Calculated properties

Within PBEsol, Al₂Rb₂As₂O in C2/m, no. 12 (remark: doubtful) is found to have a hole mass (harmonic mean over directions) of 0.441 m_e. Ni₉FeNb₂ in P4/mmm, no. 123 was studied in SOGGA, where its net magnetic moment equals 0.35 μB/atom. AuRbCs₄O₂Se in P4/mmm, no. 123 was studied in HSE06 (remark: doubtful), where its mean electron effective mass equals 0.59 m_e. CoCs₂SeSF in Cm, no. 8 (-1% strain applied along the [112̄0] axis) was studied in HSE06, where its calculated band gap equals 2.00 eV. CuCo₃MoTa in R3m, no. 160 was studied in SOGGA11, where its net magnetic moment equals 0.32 μB/atom. Within PBEsol, Cr11Si5 in Pm-3m (remark: doubtful) is found to have a lowest optical phonon at the zone centre (negative if imaginary) of 121.5 cm⁻¹. Within rVV10, VOI in P2/c, no. 13 is found to have a formation energy of -1.64 eV/atom. Hf2ZrCo in Cmc21 (-2.4% uniaxial strain along [100]) was studied in PET-MAD-S 1.6 (machine-learned potential), where its energy relative to the unstrained cell equals 4.871 meV/atom and its uniaxial stress, positive in tension equals -3.398 GPa. C14H10Ga2Cl4O4 in P-1 was studied in DD-RSH-CAM+SOC, where its calculated smallest direct gap equals 5.779 eV. Experimentally, unstrained SnZnCu2Se4 (kesterite, I-4) has a band gap of 1.05 eV (direct, at zone centre, diffuse reflectance and transmission). kesterite-type SnZnCu₂Se₄ (uniaxial [100] strain of -3%, laterally clamped) was studied in HSE06, where its calculated band gap equals 0.82 eV. When unstrained ZnTe (F-43m) is measured, the volume is 28.08 Å³/atom (diffraction). Within bond-order (force field), ZnTe in P6₄22, no. 181 ((101̄0) biaxial strain, ε = -1%) is found to have a volume of 24.4 Å³/atom. Within PBEsol, Ru₂TaMg in Fm3̄m, no. 225 is found to have a bulk modulus of 218 GPa.